Calculated properties

Within DFT-PBEsol, tetragonal PbNbSn₂O₆ (P4mm) is found to have a computed bandgap of 0.00 eV.
monoclinic C₄H₂N₂Te₄ (P2₁/c) (at 4.5 GPa) was studied in HSE12s, where its computed bandgap equals 0.00 eV.
tetragonal Ni₆SiGe (P4/mmm) (P4/mmm configuration, 67% heteroatomic pairs) was studied in DFT-HSE06, where its computed bandgap equals 0.00 eV.
Within DFT-PBEsol, monoclinic GaNaCl₃Br (Cm) (uniaxially strained by -1.2% along [010]) is found to have a computed bandgap of 3.70 eV.
Within GW (G0W0@r2SCAN), orthorhombic AuYOSe (Cmme) is found to have a computed bandgap of 0.87 eV.
cubic Co₄RhTa (F-43m) was studied in DFT-HSE06, where its computed bandgap equals 0.00 eV.
NaCu2VS4 (P-42m) (-1.2% uniaxial strain along [110]) was studied in DFT-PBEsol, where its computed bandgap equals 0.95 eV.
monoclinic PtCoBr₆ (C2/m) (↑↓↑↓ spin stacking of (010) planes) was studied in DFT-HSE06, where its computed bandgap equals 2.30 eV.
rhombohedral BiAlCa₂O₆ (R3) was studied in DFT-HSE06, where its computed bandgap equals 2.93 eV.
rhombohedral PdPtGe₂Si₂ (R-3m) was studied in DFT-HSE06, where its computed bandgap equals 0.00 eV.
Within DFT (LDA), monoclinic AgC₅N₆H₃ (P2₁/c) (uniaxially strained by +2.4% along [001]) is found to have a computed bandgap of 1.35 eV.
Within HSEsol, MgCu2SiSSe3 (P1) (P1 order with 50% unlike pairs) is found to have a computed bandgap of 1.95 eV.
Within DFT-HSE06, rhombohedral Al₁₂Ni₃CuNb₈ (R-3m) is found to have a computed bandgap of 0.00 eV.
orthorhombic Ni₅PtSi₆ (Pmm2) was studied in HSE12s+SOC, where its computed bandgap equals 0.00 eV.
Within DFT-r2SCAN, GaIn3P2Sb2 (Amm2) is found to have a computed bandgap of 0.00 eV.
Within LAK, BaSrCrSnO6 (F-43m) (+3% biaxial strain in the (001) plane) is found to have a computed bandgap of 0.00 eV.
ZrNi4Sb (F-43m) (+2.4% biaxial strain in the (001) plane) was studied in PBEsol+DMFT, where its computed bandgap equals 0.00 eV.
Within DFT-HSE06, monoclinic PdTeO₃ (P2₁/m) (-1% biaxial strain parallel to (001)) is found to have a computed bandgap of 1.89 eV.
Within DFT-HSE06, anti-NiAs-type NbN (+3% axial strain along [11-20] at fixed cross-section) is found to have a computed bandgap of 0.00 eV. When unstrained NbN (Fm-3m) is measured, the band gap is 0 eV (a metal, no gap).
WIr3 (Pm-3m) was studied in DFT-HSE06, where its computed bandgap equals 0.00 eV.
Within DFT-HSE06, cubic PuB₁₂ (Fm-3m) (uniaxially strained by +2% along [001]) is found to have a computed bandgap of 0.00 eV.
Within AM05, TaAg2Al5 (I4/mmm) is found to have a computed bandgap of 0.00 eV.
Within DD-RSH-CAM, LuAsO4 (P21/c) is found to have a computed bandgap of 5.62 eV.
Within M06-SX, gamma-GeSe (P6₃mc) is found to have a computed bandgap of 0.31 eV. As measured, GeSe (P63mc) has an optical gap of 0.5 eV (nanostructure, doped, 295 K, synchrotron FTIR absorbance).